At the DFT-PBEsol level, Si5Ge3 [P-43m] shows a lattice parameter a of 5.513 Å, a density of 3.552 g cm⁻³ and a nearest-neighbor distance averaged over all atoms of 2.375 Å.

At the DFT-PBE level, SnGe2Se3 [C2/m] shows a lattice parameter a of 21.28 Å, a lattice constant b of 4.095 Å, a cell length c of 7.136 Å, a density of 5.671 g cm⁻³, a nearest-neighbor distance averaged over all atoms of 2.832 Å and a lattice angle β of the conventional cell of 109.4 °.

According to DFT-PBE, MnReYbSb2 [P3m1] (-1.5% uniaxial strain parallel to [0001]) has a lattice parameter a of 4.002 Å, a cell length c of 8.311 Å, a density of 9.476 g cm⁻³, a nearest-neighbor distance averaged over all atoms of 2.739 Å, a shortest Sb nearest-neighbour distance of 2.645 Å and a d_max from Sb to its first coordination shell of 2.733 Å.

At the DFT-PBEsol level, CrAuS2 [R-3m] shows a lattice parameter a of 3.451 Å, a cell length c of 21.26 Å, a density of 7.115 g cm⁻³ and a nearest-neighbor distance averaged over all atoms of 2.306 Å. Experiment gives it a = 3.502, c = 21.531 Å (powder X-ray diffraction).

According to DFT-PBEsol, TaSiC2 [Pmm2] has a lattice parameter a of 2.585 Å, a lattice constant b of 2.873 Å, a cell length c of 6.164 Å, a density of 8.451 g cm⁻³ and a nearest-neighbor distance averaged over all atoms of 1.814 Å.

At the DFT-PBEsol level, SnGeN2 [Ima2] shows a lattice parameter a of 5.627 Å, a lattice constant b of 7.692 Å, a cell length c of 5.089 Å, a density of 6.614 g cm⁻³ and a nearest-neighbor distance averaged over all atoms of 1.955 Å.

According to DFT-PBE, Cd2SeSO8 [Pm] has a lattice parameter a of 4.992 Å, a lattice constant b of 6.611 Å, a cell length c of 5.013 Å, a density of 4.659 g cm⁻³, a nearest-neighbor distance averaged over all atoms of 1.700 Å and a lattice angle β of the conventional cell of 92.05 °.

At the DFT-PBE level, LaAgHf2O6 [P4/mmm] (at 8 GPa) shows a lattice parameter a of 4.005 Å, a cell length c of 8.231 Å, a density of 8.800 g cm⁻³ and a nearest-neighbor distance averaged over all atoms of 2.177 Å.